Within WC, MgCd₃Cu₂O₆ (space group P3m1) is found to have a volume per atom of 13 A^3/atom.
In experiments on unstrained Mo5Si3 (I4/mcm), the volume is 14.17 Å³/atom (diffraction). Mn5Si3-type pentamolybdenum trisilicide (-1% uniaxial strain parallel to [0001]) was studied in r2SCAN meta-GGA, where its volume per atom equals 14 A^3/atom.
Measurements on NaBr (Fm-3m) find a volume of 26.65 Å³/atom (305 K, diffraction). Within RPBE, rock-salt NaBr (space group Fm-3m) is found to have a volume per atom of 30 A^3/atom.
Within SevenNet-0 (machine-learned potential), Ni₈GeSi₇ (space group Pm) (biaxially strained by -3% in the (100) plane) is found to have a volume per atom of 12 A^3/atom.